DFT results

crystal  symmetry  system  method  remark  result  observed
Na2CdSnO4  #187  -  MACE-MPA-0 (machine-learned potential)  -  polycrystalline shear modulus in the Voigt-Reuss-Hill approximation 22.45 GPa; VRH Young's modulus 60.29 GPa; elastic stiffness c11 112.7 GPa; elastic stiffness c12 89.27 GPa; elastic stiffness c13 31.23 GPa; elastic stiffness c33 80.26 GPa  -
MgZn2O3  #156  at 2 GPa  PBE  -  dilatation ΔV/V -1.510 %  -
Fe2SbTe  #187  uniaxial [0001] strain of -0.8%  r2SCAN  -  total magnetic moment per atom 0.85 μB per atom  -
InGaSe2  P-6m2  -  HSE06@PBE  -  calculated direct band gap 1.062 eV  -
ordered Hf0.75Ti0.25O2  #115  -  PBEsol  without LO-TO splitting  ω_max(Γ) 706 1/cm  -
RhCo  R-3m  +2% uniaxial strain along [11-20], other dimensions held  PBE  -  total magnetic moment per atom 1.20 μB per atom  -
ZrTi3O8  Cm  at 20 GPa  r2SCAN  -  average volume per atom 10.4 Å^3/atom  -
trigonal Te  #152  uniaxial [1-100] strain of +2%  PBE+D3(BJ)  -  average volume per atom 32.2 Å^3/atom  unstrained Te (P3121): volume = 33.94 Å³/atom (diffraction)
CoAg  #99  -  MACE-MPA-0 (machine-learned potential)  -  average volume per atom 14.6 Å^3/atom  -
CuAu-ordered InGaSb2  P-4m2  +2% uniaxial strain along [110]  AM05  without LO-TO splitting  ω_max(Γ) 199 1/cm  -
Li4Ag2ZnSn  #160  -  MACE-MPA-0 (machine-learned potential)  -  formation enthalpy -0.30 eV/atom  -
Au2Ag3Pd3In2  Pm  Pm order with 58% unlike pairs  PBE  -  electronic DOS in a window of about ±0.2 eV centered on the Fermi energy 0.339 states/eV per atom  -